Relaxed structures from a DFT study of Bi on Se's site in As2Se3 (C2/m)

They can include metastable forms and reference structures, such as a clean host or a free molecule. Learned potentials proposed many of the starting structures, and made any amorphous part.

A periodic cell (As20BiSe29, charge -1), relaxed in r2SCAN+rVV10:
50
Lattice="-0.8078 0 9.4708 6.8407 -9.333 0.0162 6.8407 9.333 0.0162" pbc="T T T"
Se 5.06 -5.576 0.349
Se 5.013 -1.853 0.292
Se 11.893 0.001 0.345
Se 5.019 1.853 0.287
Se 5.065 5.581 0.348
As 2.607 -1.866 1.245
As 2.606 1.869 1.243
As 9.556 0.003 1.331
As 9.584 -3.743 1.353
As 9.577 3.747 1.355
Se 7.134 -7.455 2.686
Se 7.109 -3.688 2.738
Se 7.118 -0.002 2.702
Se 7.102 3.689 2.734
Se 7.127 7.462 2.69
Se 3.477 -0.001 3.22
Se 10.311 1.838 3.247
Se 3.407 -3.822 3.312
Se 10.318 -1.833 3.252
Se 3.415 3.821 3.315
As 1.239 -0.001 4.032
As 8.053 -5.535 4.134
As 8.074 -1.849 4.104
As 8.067 1.849 4.099
As 8.049 5.535 4.133
As 4.838 -1.848 5.326
As 4.84 1.848 5.326
As 4.78 -5.561 5.404
As 11.618 0 5.398
As 4.77 5.561 5.394
Se 9.411 -3.712 6.333
Se 2.622 -1.847 6.286
Se 2.625 1.849 6.289
Se 9.416 3.712 6.334
Se 9.425 0.001 6.367
Se 5.859 -0.002 6.621
Se 5.798 -7.441 6.719
Se 5.795 7.444 6.71
Se 5.783 -3.717 6.769
Se 5.782 3.718 6.764
As 3.296 0.001 8.09
As 3.414 -3.675 8.218
As 10.215 -1.887 8.197
As 10.213 1.888 8.197
As 3.42 3.672 8.217
Bi 0.633 0 8.998
Se 7.867 -5.583 9.234
Se 7.884 -1.881 9.205
Se 7.882 1.876 9.203
Se 7.863 5.587 9.23

A periodic cell (As20BiSe29, charge +1), relaxed in r2SCAN+rVV10:
50
Lattice="-0.8078 0 9.4708 6.8407 -9.333 0.0162 6.8407 9.333 0.0162" pbc="T T T"
Se 4.966 -1.867 0.237
Se 5.007 1.782 0.167
Se 5.101 5.582 0.32
Se 5 -5.576 0.396
Se 11.785 0.077 0.442
As 2.819 2.067 1.039
As 9.65 -3.609 1.25
As 2.599 -1.99 1.317
As 9.441 0.029 1.362
As 9.526 3.698 1.409
Se 6.998 -0.04 2.704
Se 7.073 -3.771 2.757
Se 7.035 3.687 2.789
Se 7.148 7.49 2.768
Se 7.108 -7.384 2.852
Se 10.246 -1.822 3.178
Se 10.216 1.795 3.235
Se 3.385 -3.819 3.28
Se 3.525 -0.014 3.284
Se 3.578 3.736 3.299
As 7.994 -1.893 4.057
As 1.299 0.036 4.125
As 7.976 1.821 4.11
As 8.065 -5.585 4.181
As 8.031 5.538 4.192
As 4.666 5.226 5.085
As 4.84 -1.875 5.341
As 4.746 1.636 5.261
As 4.77 -5.529 5.4
As 11.927 0.121 5.6
Se 9.493 -3.706 6.31
Se 2.593 -1.884 6.277
Se 2.556 1.847 6.26
Se 9.361 3.701 6.305
Se 9.607 -0.016 6.365
Se 5.757 3.631 6.581
Se 5.803 -0.083 6.686
Se 5.866 -7.255 6.814
Se 5.731 -3.735 6.804
Se 6.208 7.877 7.053
As 3.436 3.778 7.99
As 3.35 -3.752 8.221
As 10.364 -1.75 8.214
As 3.135 -0.137 8.15
As 10.12 1.925 8.197
Se 7.933 -5.514 9.08
Se 7.979 -1.875 9.093
Se 7.827 1.901 9.169
Bi 0.397 -0.05 9.266
Se 7.804 5.558 9.278

A periodic cell (As20BiSe29, charge +1, atomic moments summing to 1.4 μB), relaxed in r2SCAN+rVV10:
50
Lattice="-0.8078 0 9.4708 6.8407 -9.333 0.0162 6.8407 9.333 0.0162" pbc="T T T"
Se 5.01 -5.646 0.321
Se 5.063 -1.898 0.314
Se 11.811 0 0.33
Se 5.061 1.903 0.312
Se 5.011 5.648 0.315
As 9.515 -3.692 1.31
As 2.783 -1.963 1.311
As 9.476 0.006 1.338
As 2.773 1.958 1.309
As 9.514 3.7 1.301
Se 7.053 -3.736 2.728
Se 7.052 0.002 2.715
Se 7.04 3.74 2.716
Se 7.118 -7.49 2.752
Se 7.11 7.488 2.751
Se 3.39 -3.746 3.209
Se 10.249 -1.865 3.164
Se 10.239 1.876 3.157
Se 3.397 3.738 3.218
Se 3.53 -0.009 3.286
As 7.996 -5.568 4.115
As 8.027 -1.864 4.088
As 1.267 -0.002 4.111
As 8.012 1.872 4.079
As 7.984 5.567 4.106
As 4.876 -1.822 5.341
As 4.873 1.832 5.346
As 11.7 0.001 5.427
As 4.844 5.56 5.446
As 4.877 -5.56 5.465
Se 9.45 0.005 6.24
Se 9.441 -3.749 6.278
Se 2.666 -1.842 6.316
Se 2.659 1.836 6.315
Se 9.463 3.751 6.279
Se 5.895 0.001 6.645
Se 5.842 -7.49 6.795
Se 5.816 -3.726 6.816
Se 5.802 3.734 6.807
Se 5.827 7.482 6.778
As 3.301 0.002 8.102
As 3.421 -3.705 8.174
As 10.154 -1.871 8.19
As 10.159 1.874 8.185
As 3.414 3.704 8.183
Bi 0.65 -0.006 9.12
Se 7.881 -5.661 9.23
Se 7.824 -1.893 9.169
Se 7.828 1.886 9.16
Se 7.886 5.664 9.213

A periodic cell (As20BiSe29, charge +3), relaxed in r2SCAN+rVV10 with forces of up to 0.16 eV/Å left:
50
Lattice="-0.8078 0 9.4708 6.8407 -9.333 0.0162 6.8407 9.333 0.0162" pbc="T T T"
Se 5.045 5.687 0.232
Se 11.811 -0.02 0.265
Se 5.055 1.962 0.332
Se 4.928 -5.647 0.356
Se 5.201 -1.893 0.465
As 9.536 -3.623 1.317
As 9.434 0.009 1.311
As 2.849 2.041 1.292
As 9.463 3.624 1.336
As 3.199 -1.777 1.674
Se 7.102 -3.736 2.718
Se 7.051 -0.006 2.689
Se 6.911 3.794 2.671
Se 7.008 -7.491 2.78
Se 6.955 7.531 2.783
Se 10.132 2.007 3.146
Se 3.375 -3.678 3.204
Se 10.296 -1.807 3.16
Se 3.418 3.603 3.192
Se 3.522 0.003 3.318
As 7.863 1.919 4.036
As 7.847 5.639 4.041
As 7.942 -5.61 4.074
As 8.099 -1.853 4.119
As 1.155 0.022 4.119
As 4.714 5.411 5.321
As 11.701 0.135 5.435
As 4.995 -5.51 5.537
As 5.152 -1.858 5.494
As 4.957 1.748 5.518
Se 9.405 -3.772 6.218
Se 2.796 -1.89 6.239
Se 9.435 0.08 6.208
Se 2.608 1.749 6.301
Se 9.556 3.848 6.328
Se 5.863 7.574 6.636
Se 5.808 3.694 6.771
Se 5.84 -7.441 6.9
Se 5.995 -3.719 6.898
Se 5.916 -0.032 6.91
As 3.038 -0.106 7.922
As 10.182 -1.806 8.116
As 10.134 1.943 8.142
As 3.354 -3.68 8.247
As 3.437 3.751 8.248
Se 7.808 5.69 8.92
Bi 0.415 -0.935 9.035
Se 7.902 -5.6 9.24
Se 7.839 -1.861 9.179
Se 7.794 1.893 9.16

A periodic cell (As20BiSe29, atomic moments summing to 0.7 μB), relaxed in r2SCAN+rVV10 with forces of up to 0.15 eV/Å left:
50
Lattice="-0.8078 0 9.4708 6.8407 -9.333 0.0162 6.8407 9.333 0.0162" pbc="T T T"
Se 5.04 -5.608 0.332
Se 5.021 -1.875 0.294
Se 11.844 0.003 0.324
Se 5.033 1.882 0.287
Se 5.052 5.619 0.329
As 2.702 -1.943 1.249
As 2.663 1.911 1.244
As 9.569 -3.732 1.342
As 9.52 -0.003 1.34
As 9.551 3.714 1.317
Se 7.139 -7.482 2.699
Se 7.091 -3.711 2.734
Se 7.089 0.002 2.703
Se 7.069 3.726 2.744
Se 7.116 7.457 2.739
Se 3.406 -3.755 3.249
Se 10.293 -1.829 3.222
Se 10.284 1.855 3.212
Se 3.503 -0.015 3.263
Se 3.417 3.798 3.303
As 8.041 -5.548 4.127
As 8.059 -1.854 4.09
As 1.255 -0.006 4.07
As 8.047 1.856 4.091
As 8.02 5.558 4.14
As 4.822 -1.82 5.319
As 4.819 1.835 5.316
As 4.82 -5.546 5.419
As 11.621 -0.002 5.385
As 4.777 5.553 5.386
Se 9.4 -3.732 6.303
Se 2.617 -1.843 6.306
Se 9.408 0.015 6.325
Se 2.615 1.847 6.311
Se 9.427 3.742 6.284
Se 5.857 0.005 6.612
Se 5.814 -7.481 6.728
Se 5.78 7.458 6.705
Se 5.785 -3.713 6.781
Se 5.774 3.73 6.759
As 3.287 0.015 8.097
As 3.42 -3.699 8.175
As 10.181 -1.885 8.174
As 10.184 1.867 8.179
As 3.424 3.693 8.19
Bi 0.635 -0.003 9.09
Se 7.872 -5.6 9.235
Se 7.862 -1.897 9.204
Se 7.854 1.879 9.185
Se 7.873 5.599 9.222

A periodic cell (As20BiSe29, charge +2, atomic moments summing to 0.7 μB), relaxed in r2SCAN+rVV10 with forces of up to 0.12 eV/Å left:
50
Lattice="-0.8078 0 9.4708 6.8407 -9.333 0.0162 6.8407 9.333 0.0162" pbc="T T T"
Se 4.953 -5.686 0.318
Se 11.761 -0.038 0.272
Se 5.03 1.935 0.335
Se 4.955 5.687 0.278
Se 5.135 -1.867 0.383
As 9.462 -3.671 1.265
As 9.398 -0.039 1.267
As 9.502 3.597 1.305
As 2.798 1.998 1.361
As 2.975 -1.888 1.607
Se 7.001 -3.751 2.742
Se 7.001 0.008 2.745
Se 7.053 -7.542 2.785
Se 6.985 3.76 2.769
Se 7.167 7.503 2.774
Se 10.182 1.948 3.044
Se 10.216 -1.868 3.076
Se 3.371 3.675 3.123
Se 3.437 -3.772 3.241
Se 3.546 0.022 3.384
As 7.933 -5.601 4.074
As 8.029 -1.872 4.098
As 7.965 1.873 4.093
As 7.988 5.555 4.125
As 1.239 0.016 4.167
As 5.024 -1.813 5.425
As 11.745 0.031 5.418
As 4.847 5.519 5.418
As 4.935 -5.549 5.548
As 4.937 1.815 5.459
Se 9.467 0.03 6.119
Se 9.437 -3.787 6.177
Se 2.772 -1.84 6.315
Se 9.501 3.787 6.278
Se 2.667 1.813 6.351
Se 5.999 0.017 6.743
Se 5.832 7.48 6.721
Se 5.811 3.747 6.842
Se 5.831 -7.514 6.873
Se 5.874 -3.718 6.893
As 10.132 -1.871 8.149
As 3.292 -0.024 8.118
As 10.126 1.892 8.147
As 3.368 -3.575 8.214
As 3.352 3.689 8.163
Bi 0.582 -0.441 8.98
Se 7.776 -1.89 9.103
Se 7.787 1.901 9.118
Se 7.845 -5.73 9.191
Se 7.821 6.058 9.159

A periodic cell (As20BiSe29, charge -1), relaxed in r2SCAN+rVV10:
50
Lattice="-0.8078 0 9.4708 6.8407 -9.333 0.0162 6.8407 9.333 0.0162" pbc="T T T"
Se 4.974 -5.638 0.291
Se 4.99 -1.899 0.326
Se 11.82 0.001 0.298
Se 4.984 1.891 0.33
Se 4.978 5.637 0.294
As 9.491 -3.726 1.289
As 9.49 0.005 1.316
As 9.482 3.732 1.272
As 2.749 -1.874 1.408
As 2.723 1.873 1.38
Se 7.048 -3.746 2.749
Se 7.042 3.746 2.75
Se 7.054 -7.502 2.772
Se 7.074 -0.003 2.772
Se 7.058 7.496 2.777
Se 3.415 -3.755 3.145
Se 3.413 3.745 3.149
Se 10.3 -1.872 3.164
Bi 3.761 0.01 3.249
Se 10.295 1.87 3.158
As 8.016 -5.61 4.081
As 8.105 -1.905 4.122
As 8.101 1.9 4.116
As 8.016 5.606 4.083
As 1.111 0 4.203
As 4.891 -5.606 5.432
As 4.866 -1.798 5.436
As 11.781 -0.001 5.424
As 4.87 5.603 5.423
As 4.874 1.826 5.456
Se 9.43 -3.721 6.226
Se 9.495 -0.003 6.208
Se 9.443 3.714 6.217
Se 2.623 -1.863 6.261
Se 2.623 1.863 6.267
Se 5.81 -7.489 6.831
Se 5.813 -3.83 6.796
Se 5.861 0.005 6.815
Se 5.81 3.83 6.8
Se 5.806 7.476 6.819
As 3.295 -3.761 8.165
As 10.131 -1.851 8.169
As 3.271 -0.001 8.225
As 10.135 1.847 8.164
As 3.293 3.757 8.177
Se 7.864 -5.543 9.14
Se 7.809 -1.846 9.132
Se 7.809 1.833 9.128
Se 7.864 5.536 9.127
Se 1.008 -0.002 9.173

A periodic cell (As20BiSe29, charge +1), relaxed in r2SCAN+rVV10 with forces of up to 0.13 eV/Å left:
50
Lattice="-0.8078 0 9.4708 6.8407 -9.333 0.0162 6.8407 9.333 0.0162" pbc="T T T"
Se 5.033 -5.668 0.293
Se 11.84 0.004 0.271
Se 5.023 5.623 0.268
Se 4.919 -1.883 0.366
Se 5.035 1.893 0.351
As 2.52 -1.821 0.985
As 2.706 1.853 1.18
As 9.563 3.746 1.294
As 9.547 -3.741 1.369
As 9.522 0 1.42
Se 6.979 -7.514 2.686
Se 7.102 -3.773 2.745
Se 6.828 7.522 2.671
Se 7.124 0.021 2.818
Se 7.092 3.823 2.784
Se 3.359 -3.306 3.227
Se 10.303 -1.897 3.235
Se 10.327 1.935 3.201
Se 3.409 3.573 3.184
Bi 3.583 -0.322 3.352
As 7.896 5.77 4.043
As 8.006 -5.69 4.064
As 8.062 -1.887 4.14
As 0.858 -0.033 4.104
As 8.147 1.963 4.183
As 4.891 -5.592 5.439
As 11.627 -0.008 5.42
As 4.974 1.796 5.449
As 4.781 5.592 5.409
As 5.063 -1.842 5.564
Se 2.719 1.798 6.236
Se 9.457 3.8 6.217
Se 9.383 -3.793 6.308
Se 2.766 -1.856 6.33
Se 9.368 0.003 6.285
Se 5.731 -7.495 6.813
Se 5.801 3.806 6.781
Se 5.703 7.473 6.79
Se 5.878 -3.87 6.909
Se 5.959 0.033 6.906
As 3.399 -3.754 8.129
As 3.41 0.005 8.098
As 3.396 3.745 8.143
As 10.133 -1.876 8.202
As 10.179 1.848 8.186
Se 1.033 0.062 8.882
Se 7.864 5.524 9.019
Se 7.883 -5.631 9.206
Se 7.807 -1.888 9.313
Se 7.832 1.934 9.324

A periodic cell (As20BiSe29, atomic moments summing to 0.7 μB), relaxed in r2SCAN+rVV10:
50
Lattice="-0.8078 0 9.4708 6.8407 -9.333 0.0162 6.8407 9.333 0.0162" pbc="T T T"
Se 4.997 -5.629 0.301
Se 4.991 -1.893 0.312
Se 11.829 0.002 0.309
Se 4.992 1.889 0.315
Se 4.998 5.631 0.303
As 2.657 -1.914 1.229
As 2.65 1.912 1.221
As 9.534 -3.719 1.342
As 9.51 0.002 1.341
As 9.532 3.721 1.335
Se 7.036 -7.507 2.731
Se 7.034 7.504 2.733
Se 7.059 -3.753 2.753
Se 7.079 -0.001 2.777
Se 7.058 3.75 2.755
Se 3.414 -3.693 3.162
Se 10.291 -1.884 3.192
Se 10.292 1.883 3.19
Se 3.415 3.688 3.165
Bi 3.784 0.002 3.256
As 8.018 -5.633 4.071
As 8.075 -1.902 4.127
As 1.075 -0.002 4.145
As 8.078 1.901 4.126
As 8.017 5.632 4.071
As 4.85 -1.767 5.421
As 11.754 -0.002 5.443
As 4.857 1.778 5.428
As 4.857 5.608 5.445
As 4.866 -5.611 5.45
Se 9.419 -3.736 6.272
Se 2.621 -1.855 6.277
Se 9.463 -0.002 6.253
Se 2.624 1.856 6.277
Se 9.422 3.731 6.265
Se 5.794 -7.491 6.829
Se 5.802 -3.855 6.826
Se 5.864 0 6.808
Se 5.8 3.854 6.825
Se 5.793 7.484 6.825
As 3.375 -3.759 8.129
As 3.372 3.755 8.134
As 10.149 -1.857 8.183
As 3.337 0.001 8.173
As 10.149 1.852 8.181
Se 1.008 -0.001 9.084
Se 7.862 -5.585 9.163
Se 7.825 -1.87 9.197
Se 7.824 1.863 9.194
Se 7.865 5.581 9.161

A periodic cell (As20BiSe29, charge -1), relaxed in r2SCAN+rVV10:
50
Lattice="-0.8078 0 9.4708 6.8407 -9.333 0.0162 6.8407 9.333 0.0162" pbc="T T T"
Se 4.986 -5.563 0.314
Se 4.962 -1.841 0.326
Se 4.962 1.84 0.325
Se 4.985 5.563 0.316
Se 11.814 0 0.373
As 2.567 -1.757 1.224
As 2.566 1.756 1.222
As 9.485 0 1.334
As 9.525 -3.845 1.394
As 9.522 3.843 1.395
Se 7.065 -3.771 2.708
Se 7.014 -0.002 2.701
Se 7.066 3.768 2.704
Se 7.005 -7.475 2.802
Se 7.006 7.473 2.804
Se 3.42 -3.723 3.12
Se 3.362 0 3.108
Se 3.42 3.72 3.117
Se 10.233 -1.88 3.214
Se 10.232 1.874 3.214
As 7.968 -1.894 4.031
As 7.964 1.891 4.029
As 8.098 -5.665 4.128
As 1.163 -0.001 4.089
As 8.099 5.663 4.13
As 4.857 -5.662 5.416
As 11.675 -0.001 5.433
As 4.86 5.66 5.418
As 5.037 -1.996 5.455
As 5.042 1.993 5.457
Se 2.731 -1.899 6.147
Se 2.736 1.898 6.148
Se 9.443 -3.71 6.296
Se 9.422 -0.002 6.286
Se 9.442 3.707 6.297
Se 5.82 -7.492 6.778
Se 5.856 -3.847 6.812
Se 5.859 3.843 6.813
Se 5.823 7.489 6.778
Bi 6.185 -0.005 7.093
As 3.274 -3.745 8.106
As 3.275 3.738 8.107
As 10.132 -1.872 8.236
As 3.614 -0.002 8.198
As 10.134 1.867 8.236
Se 7.821 -5.596 9.107
Se 7.82 5.59 9.108
Se 7.828 -1.877 9.2
Se 0.876 -0.003 9.167
Se 7.828 1.873 9.201

A periodic cell (As20BiSe29, charge +1), relaxed in r2SCAN+rVV10 with forces of up to 0.13 eV/Å left:
50
Lattice="-0.8078 0 9.4708 6.8407 -9.333 0.0162 6.8407 9.333 0.0162" pbc="T T T"
Se 4.931 -5.637 0.338
Se 4.929 5.637 0.339
Se 5.025 -1.89 0.352
Se 11.572 0 0.412
Se 5.024 1.891 0.353
As 9.447 -3.786 1.337
As 2.707 -1.848 1.293
As 9.306 -0.002 1.268
As 2.704 1.85 1.292
As 9.448 3.784 1.336
Se 7.029 -7.502 2.643
Se 7.029 7.502 2.643
Se 7.022 -3.761 2.769
Se 7.025 3.761 2.765
Se 3.381 -3.761 3.07
Se 10.255 -1.864 3.089
Se 10.257 1.86 3.089
Se 3.381 3.759 3.068
Se 3.399 -0.001 3.205
Se 6.836 -0.002 3.427
As 7.973 -5.659 4.006
As 1.15 -0.001 4.016
As 7.973 5.659 4.006
As 8.194 -2.047 4.246
As 8.193 2.045 4.241
As 4.835 -2.144 5.426
As 4.843 2.143 5.43
As 4.937 -5.678 5.5
As 11.863 0 5.463
As 4.942 5.674 5.505
Se 9.551 0 6.13
Se 9.486 -3.77 6.26
Se 2.655 -1.859 6.323
Bi 6.406 -0.004 6.316
Se 2.66 1.858 6.322
Se 9.482 3.769 6.261
Se 5.864 -7.503 6.875
Se 5.85 -3.856 6.876
Se 5.855 3.853 6.884
Se 5.865 7.502 6.875
As 3.436 -0.002 8.102
As 3.327 -3.72 8.231
As 10.055 -1.897 8.182
As 10.055 1.893 8.183
As 3.328 3.716 8.231
Se 1.179 -0.001 9.008
Se 7.834 -5.648 9.145
Se 7.737 -1.877 9.066
Se 7.738 1.875 9.068
Se 7.834 5.643 9.147

A periodic cell (As20BiSe29, atomic moments summing to 0.7 μB), relaxed in r2SCAN+rVV10:
50
Lattice="-0.8078 0 9.4708 6.8407 -9.333 0.0162 6.8407 9.333 0.0162" pbc="T T T"
Se 4.976 -5.607 0.312
Se 4.978 -1.867 0.334
Se 11.802 0.001 0.292
Se 4.978 1.868 0.333
Se 4.976 5.607 0.311
As 2.635 -1.812 1.283
As 9.481 0 1.343
As 2.635 1.811 1.282
As 9.509 -3.83 1.376
As 9.507 3.826 1.376
Se 7.026 -7.499 2.734
Se 7.061 -3.761 2.718
Se 7.066 -0.002 2.725
Se 7.059 3.759 2.712
Se 7.025 7.5 2.734
Se 3.396 -3.684 3.118
Se 3.404 0 3.149
Se 3.4 3.683 3.116
Se 10.262 -1.895 3.187
Se 10.259 1.892 3.188
As 8.023 -5.639 4.076
As 8.027 -1.888 4.07
As 1.174 0 4.08
As 8.021 1.885 4.067
As 8.019 5.637 4.074
As 4.843 -5.658 5.405
As 11.658 -0.001 5.37
As 4.845 5.657 5.406
As 5.026 -2.009 5.528
As 5.029 2.006 5.531
Se 2.741 -1.853 6.242
Se 9.376 0.001 6.228
Se 2.743 1.852 6.241
Se 9.431 -3.756 6.254
Se 9.429 3.756 6.256
Se 5.768 -7.522 6.752
Se 5.769 7.521 6.752
Se 5.833 -3.883 6.852
Se 5.833 3.88 6.856
Bi 6.249 -0.004 7.083
As 3.291 -3.745 8.159
As 10.107 -1.87 8.206
As 3.459 -0.003 8.175
As 10.11 1.869 8.207
As 3.293 3.74 8.16
Se 1.049 -0.001 9.035
Se 7.819 -5.604 9.149
Se 7.818 5.601 9.15
Se 7.795 -1.885 9.209
Se 7.796 1.882 9.211

A periodic cell (As20BiSe29, charge +3), relaxed in r2SCAN+rVV10 with forces of up to 0.13 eV/Å left:
50
Lattice="-0.8078 0 9.4708 6.8407 -9.333 0.0162 6.8407 9.333 0.0162" pbc="T T T"
Se 5.544 1.963 0.25
Se 5.234 5.604 0.169
Se 12.19 -0.172 0.278
Se 5.006 -5.536 0.475
Se 5.133 -1.793 0.496
As 2.005 1.997 1.073
As 2.712 -2.008 1.224
As 9.288 -3.672 1.287
As 9.51 3.683 1.303
As 9.268 0.043 1.361
Se 7.152 0.114 2.56
Se 6.903 3.841 2.624
Se 7.214 -7.536 2.803
Se 7.279 -3.716 2.905
Se 7.058 7.425 2.947
Se 3.378 -3.631 2.971
Se 10.116 2.154 3.27
Se 10.321 -1.813 3.414
Se 3.567 -0.06 3.393
Se 3.544 3.626 3.353
As 7.813 1.994 3.973
As 7.961 5.548 4.082
As 8.222 -5.835 4.399
As 8.218 -2.168 4.525
As 1.444 -0.225 4.485
As 4.549 1.887 5.04
As 4.563 5.455 5.046
As 11.459 -0.17 5.086
As 4.605 -1.731 5.256
As 5.075 -5.432 5.593
Se 2.428 1.858 6.14
Se 9.272 -3.759 6.207
Se 2.433 -1.988 6.164
Se 9.443 0.159 6.326
Se 9.658 3.725 6.495
Se 5.628 7.43 6.528
Se 6.068 -7.5 6.591
Se 5.595 3.773 6.61
Se 5.854 -3.604 6.881
Se 5.457 -0.01 6.865
As 10.427 -1.936 8.105
As 10.343 1.79 8.104
As 3.464 -3.857 8.254
As 3.765 3.69 8.279
As 3.713 0.108 8.537
Bi 0.127 0.195 8.67
Se 8.017 1.788 9.031
Se 7.901 5.707 9.073
Se 7.468 -5.372 9.307
Se 7.773 -1.825 9.308

A periodic cell (As20BiSe29, charge +3), relaxed in r2SCAN+rVV10:
50
Lattice="-0.8078 0 9.4708 6.8407 -9.333 0.0162 6.8407 9.333 0.0162" pbc="T T T"
Se 11.726 0.039 0.233
Se 5.006 5.718 0.241
Se 4.892 -5.672 0.345
Se 5.028 1.957 0.309
Se 5.088 -1.826 0.391
As 2.767 2.054 1.246
As 9.516 -3.658 1.268
As 9.319 -0.063 1.346
As 9.471 3.57 1.392
As 3.146 -1.789 1.823
Se 6.978 7.74 2.614
Se 6.96 -7.367 2.679
Se 7.047 -3.724 2.655
Se 7.033 -0.055 2.71
Se 7.078 3.756 3.009
Se 10.246 -1.866 3.114
Se 10.213 1.863 3.106
Se 3.371 3.641 3.096
Se 3.636 -3.768 3.258
Se 3.466 0.059 3.359
As 7.916 -5.558 4.03
As 1 0.108 3.986
As 8.03 -1.891 4.089
As 8.024 1.779 4.188
As 8.285 5.353 4.411
As 4.893 -5.482 5.383
As 11.602 0.104 5.373
As 4.853 5.544 5.385
As 4.991 -1.79 5.5
As 5.003 1.834 5.539
Se 9.313 3.812 6.067
Se 9.462 -3.769 6.219
Se 9.354 0.018 6.16
Se 2.695 1.816 6.349
Se 2.707 -1.76 6.364
Se 5.812 7.573 6.625
Se 5.723 -7.399 6.789
Se 5.846 -3.734 6.793
Se 5.851 3.771 6.849
Se 5.923 0.007 6.896
As 10.106 -1.884 8.094
As 3.352 3.725 8.089
As 3.185 -3.499 8.206
As 3.15 0.063 8.277
As 10.116 1.868 8.282
Se 7.711 5.751 8.991
Se 7.867 -5.636 9.127
Se 7.785 -1.904 9.118
Se 7.746 1.897 9.229
Bi 0.218 -0.933 9.386

A periodic cell (As20BiSe29, charge +2, atomic moments summing to 0.7 μB), relaxed in r2SCAN+rVV10:
50
Lattice="-0.8078 0 9.4708 6.8407 -9.333 0.0162 6.8407 9.333 0.0162" pbc="T T T"
Se 12.276 -0.04 0.249
Se 5.067 -5.511 0.309
Se 5.17 -1.926 0.331
Se 5.224 1.896 0.274
Se 5.082 5.475 0.269
As 9.555 -3.701 1.316
As 9.383 -0.015 1.302
As 2.275 1.845 1.346
As 2.343 -1.9 1.361
As 9.548 3.677 1.356
Se 7.228 -0.028 2.513
Se 7.198 -7.425 2.837
Se 7.184 -3.75 2.807
Se 7.138 3.697 2.772
Se 7.201 7.377 2.832
Se 3.473 -0.043 3.199
Se 10.292 1.848 3.246
Se 3.493 -3.793 3.294
Se 10.327 -1.863 3.252
Se 3.519 3.729 3.359
As 8.104 -1.929 4.104
As 8.051 1.871 4.067
As 1.394 -0.043 4.298
As 8.195 5.53 4.326
As 8.205 -5.573 4.369
As 4.585 1.929 5.226
As 4.627 5.518 5.229
As 4.676 -5.555 5.306
As 4.635 -1.927 5.297
As 11.648 -0.016 5.361
Se 2.427 -1.93 6.185
Se 2.414 1.855 6.202
Se 9.326 -3.658 6.296
Se 9.362 3.627 6.342
Se 9.494 -0.001 6.431
Se 5.792 -7.422 6.66
Se 5.663 -3.738 6.723
Se 5.635 3.707 6.659
Se 5.762 7.393 6.654
Se 5.535 -0.043 6.815
As 10.388 -1.909 8.11
As 10.366 1.863 8.137
As 3.406 3.636 8.244
As 3.384 -3.702 8.261
As 3.731 -0.022 8.427
Bi 0.389 -0.028 8.941
Se 7.919 -1.918 9.204
Se 7.929 1.853 9.177
Se 7.79 -5.595 9.295
Se 7.794 5.56 9.294

A periodic cell (As20BiSe29, charge +2, atomic moments summing to 0.7 μB), relaxed in r2SCAN+rVV10:
50
Lattice="-0.8078 0 9.4708 6.8407 -9.333 0.0162 6.8407 9.333 0.0162" pbc="T T T"
Se 5.026 1.804 0.182
Se 4.992 -1.885 0.272
Se 5.082 5.617 0.296
Se 4.97 -5.614 0.376
Se 11.767 0.056 0.418
As 2.851 2.029 1.108
As 9.632 -3.592 1.274
As 9.408 0.034 1.337
As 9.496 3.665 1.343
As 2.763 -2.039 1.357
Se 7.076 -3.76 2.74
Se 6.975 -0.015 2.69
Se 7.103 -7.412 2.841
Se 6.983 3.741 2.763
Se 7.089 7.485 2.826
Se 3.389 -3.786 3.207
Se 10.228 -1.796 3.173
Se 10.161 1.852 3.176
Se 3.53 -0.031 3.295
Se 3.546 3.72 3.291
As 7.977 -1.87 4.056
As 1.287 0.022 4.143
As 7.917 1.862 4.077
As 8.033 -5.583 4.159
As 7.993 5.581 4.164
As 4.623 5.245 5.097
As 4.771 1.643 5.293
As 4.891 -1.875 5.371
As 4.893 -5.525 5.479
As 11.953 0.119 5.596
Se 9.44 -3.724 6.305
Se 2.632 -1.887 6.276
Se 9.623 0.005 6.29
Se 2.565 1.824 6.285
Se 9.452 3.725 6.281
Se 5.738 3.659 6.582
Se 5.827 -0.071 6.716
Se 5.909 -7.295 6.889
Se 5.793 -3.714 6.867
Se 6.173 7.833 7.044
As 3.409 3.765 8.013
As 3.144 -0.099 8.138
As 3.339 -3.766 8.18
As 10.329 -1.781 8.2
As 10.133 1.892 8.178
Se 7.944 -1.886 9.102
Se 7.816 1.892 9.131
Se 7.93 -5.556 9.171
Se 7.836 5.615 9.24
Bi 0.402 -0.113 9.257

A periodic cell (As20BiSe29, charge +1), relaxed in r2SCAN+rVV10 with forces of up to 0.11 eV/Å left:
50
Lattice="-0.8078 0 9.4708 6.8407 -9.333 0.0162 6.8407 9.333 0.0162" pbc="T T T"
Se 12.22 -0.031 0.232
Se 5.129 -5.455 0.327
Se 5.406 -1.877 0.32
Se 5.397 1.845 0.31
Se 5.125 5.411 0.328
As 9.547 -3.761 1.236
As 2.063 -1.963 1.173
As 2.059 1.914 1.163
As 9.54 3.721 1.235
As 9.483 -0.023 1.398
Se 7.344 -0.02 2.605
Se 7.173 -7.406 2.817
Se 7.164 3.648 2.846
Se 7.175 7.35 2.823
Se 7.169 -3.689 2.864
Se 10.402 -1.881 3.303
Se 10.392 1.842 3.315
Se 3.516 -3.777 3.377
Se 3.525 -0.02 3.351
Se 3.509 3.723 3.362
As 8.206 -1.963 4.224
As 8.171 1.886 4.18
As 8.128 -5.58 4.276
As 8.137 5.527 4.284
As 1.502 -0.027 4.595
As 4.545 -1.855 5.118
As 4.532 1.817 5.102
As 4.564 5.456 5.143
As 4.566 -5.495 5.152
As 11.738 -0.014 5.318
Se 2.379 1.849 6.148
Se 2.384 -1.898 6.15
Se 9.313 -3.693 6.277
Se 9.333 3.66 6.31
Se 9.558 -0.018 6.458
Se 5.827 -7.441 6.604
Se 5.816 7.392 6.597
Se 5.592 -3.725 6.699
Se 5.496 -0.016 6.744
Se 5.579 3.697 6.694
As 10.421 -1.881 8.061
As 10.422 1.861 8.063
As 3.674 -3.642 8.301
As 3.668 3.6 8.299
As 3.796 -0.023 8.48
Bi 0.29 -0.025 8.809
Se 8.018 -1.87 9.196
Se 8.021 1.836 9.189
Se 7.648 -5.504 9.253
Se 7.652 5.463 9.251
